Computed values

Calculations on SnSi7 (space group R3) (+3% equibiaxial strain in (0001)) with SCAN0 yield an energy relative to the unstrained cell of 17.89 meV/atom and a mean in-plane stress, positive in tension of 4.858 GPa.
Calculations on 2H-gallium(II) sulfide (+2.25% [0001] uniaxial strain) with r2SCAN+D4 yield a volume of 21.9 Å³ per atom. In experiments on unstrained GaS (P63/mmc), the volume is 21.57 Å³/atom (diffraction).
Calculations on InGaAlN3 (space group P3m1) with PET-OMAD-S (machine-learned potential) yield a formation energy of -0.61 eV per atom.
Calculations on WMoSi2C4 (space group P3m1) with r2SCAN-L yield a formation energy of 0.14 eV per atom.